erniggliite (Tl2As2SnS6), +1.2% (0001) biaxial strain
functional: GLLB-SC
computed energy band gap: 1.7 eV
experimental value: unstrained Tl2As2SnS6 (P-3): band gap 1.68 eV (powder, diffuse reflectance)